First-principles data

formula & symmetry & case & method & volume [Å³/atom] & experimental value \\
\hline
CSi$_{2}$ & P3m1, #156 & - & RPBE & 13.2 & - \\
AlB$_{2}$P$_{2}$As & P3m1, #156 & - & r²SCAN & 15.1 & - \\
Cu$_{2}$GaAlO$_{4}$ & P$\bar{3}$m1, #164 & - & rSCAN & 10.5 & - \\
SrCa2Fe6As6 & C2/m & - & GGA-PBE & 17.1 & - \\
wurtzite gallium mononitride & - & (0001) in-plane biaxial strain of +1% & r²SCAN & 11.5 & unstrained GaN (P63mc): volume = 11.52 Å³/atom (diffraction) \\
α-germanium(II) telluride & - & - & GGA-PBE & 27.9 & GeTe (Fm-3m): volume = 26.81 Å³/atom (diffraction) \\
In$_{2}$PCl & P$\bar{6}$m2, #187 & at a pressure of 8 GPa & rev-vdW-DF2 & 21.1 & - \\
BaPd$_{2}$P$_{2}$ & P4/mmm, #123 & - & rev-vdW-DF2 & 20.9 & - \\
tetragonal lead(II) titanate & P4mm, #99 & (100) in-plane biaxial strain of +3.6% & GGA-PBEsol & 13.2 & unstrained PbTiO3 (P4mm): volume = 12.67 Å³/atom (158 K, diffraction) \\
In2TeSe & Cm & - & PET-OMat-S+D3(BJ) (machine-learned potential) & 32.3 & - \\
Pt$_{7}$Li & Fm$\bar{3}$m, #225 & - & GGA-PBEsol & 14.6 & volume = 14.41 Å³/atom (diffraction) \\
MgHg$_{3}$S$_{3}$Se & R3m, #160 & - & GGA-PBE & 26.9 & - \\
ZrTi$_{3}$N$_{4}$ & R$\bar{3}$m, #166 & - & GFN1-xTB (tight binding) & 9.5 & - \\
rocksalt stannous sulfide & - & - & AM05 & 23.7 & volume = 24.39 Å³/atom (diffraction) \\
As$_{3}$InO$_{4}$Se$_{2}$ & Amm2, #38 & - & MACE-MPA-0 (machine-learned potential) & 15.4 & - \\
diniobium pentoxide & Cmmm, #65 & uniaxial [100] strain of +2.4% & WC & 14.0 & unstrained Nb2O5 (C2/c): volume = 11.91 Å³/atom (diffraction) \\
iron(II) sulphate & Pnma, #62 & uniaxial [001] strain of +3% & GGA-PBEsol & 11.8 & unstrained FeSO4 (Pnma): volume = 11.81 Å³/atom (293 K, diffraction) \\
CoCu & Pmm2, #25 & (001) in-plane biaxial strain of +0.75% & MEAM (force field) & 11.7 & - \\
LiAgSiO3 & Pmm2 & - & GGA-PBE & 13.1 & - \\
D019 Ti3Ga & P63/mmc & - & PET-OMat-S (machine-learned potential) & 16.4 & volume = 16.54 Å³/atom (diffraction) \\
CoSb3 & Im-3 & - & r²SCAN & 23.2 & volume = 23.69 Å³/atom (diffraction) \\
Hf$_{2}$ZrSe$_{4}$Te$_{2}$ & P3m1, #156 & - & rev-vdW-DF2 & 26.5 & - \\
LiAg$_{7}$ & Fm$\bar{3}$m, #225 & - & GGA-PBEsol & 16.4 & - \\
VFe$_{3}$N & P4/mmm, #123 & (110) in-plane biaxial strain of -1.5% & MACE-MPA-0 (machine-learned potential) & 10.7 & - \\
PdNi$_{6}$AuIn$_{4}$ & Pmm2, #25 & (001) in-plane biaxial strain of +0.8% & GGA-PBE & 17.1 & - \\
CdHgSeTe & P3m1, #156 & (0001) in-plane biaxial strain of -3% & PBE+D3(BJ) & 31.3 & - \\
LuTa$_{3}$O$_{9}$ & P2$_{1}$/m, #11 & (100) in-plane biaxial strain of -1.5% & PET-OMAD-S (machine-learned potential) & 12.1 & - \\
Mg3ZnO4 & Cmmm & - & GGA-PBEsol & 9.7 & - \\
Fe3CdSn & R3m & - & PET-OMat-S (machine-learned potential) & 16.0 & - \\
CdHgS$_{2}$ & R3m, #160 & (0001) in-plane biaxial strain of +2.4% & GGA-PBE & 27.3 & - \\
CaCdHg$_{6}$S$_{8}$ & P$\bar{4}$2m, #111 & at a pressure of 8 GPa & SevenNet-0 (machine-learned potential) & 24.3 & - \\
cubic strontium tin oxide & Pm$\bar{3}$m, #221 & at a pressure of 10 GPa & MACE-MPA-0 (machine-learned potential) & 13.1 & SrSnO3 (Pnma) at ambient pressure: volume = 13.13 Å³/atom (diffraction) \\